formula; symmetry; functional; length of lattice vector a [angstrom]; unit cell dimension b [angstrom]; c-axis lattice parameter [angstrom]; experimental value
β-FeB; Pnma, No. 62; PBE; 5.408; 2.945; 3.992; a = 5.493 Å (polycrystal, XRD, on the paper's own axes)